Simulation summary

LiTi2V3O8 (space group R-3m) by r²SCAN+U (remark: the crystal is unstable) → reaction energy for O<sub>2</sub> evolution 6.14 eV per molecule
Ruddlesden–Popper NaNdO<sub>4</sub>Ti (space group P4/nmm, tetragonal), neutral V<sub>O</sub>, O-rich conditions by r²SCAN → formation energy E<sub>f</sub> 5.99 eV
Mg<sub>2</sub>N<sub>3</sub>P (space group Cc, monoclinic) by r²SCAN → ΔH<sub>f</sub> -1.04 eV per atom
Ba<sub>2</sub>CaMoO<sub>6</sub> (space group Fm-3m, cubic) by r²SCAN+rVV10 → V/N 14.6 Å³ per atom; vs expt.: volume 14.71 Å³/atom (diffraction)
HfNb2Re (space group Fm-3m), (111) surface by r²SCAN → workfunction 3.57 eV
Y3GaO6 (space group Cmc21) by r²SCAN+U ΔSCF, scaled to measurement → estimated position of the lowest-energy 4f–5d absorption of trivalent cerium 3.03 eV
Ga<sub>4</sub>GeSb<sub>2</sub>Te (space group I-42m, tetragonal), neutral V<sub>Ga</sub>, Ga-rich conditions by r²SCAN+rVV10 → formation energy E<sub>f</sub> 2.21 eV
Ga<sub>6</sub>La<sub>4</sub>O<sub>15</sub> (space group Ima2, orthorhombic) by a calculation of effective masses (r²SCAN on HSE06's structure, without spin-orbit coupling) → separation ΔE between the top valence band and the next lower band at the hole band edge 0.15 eV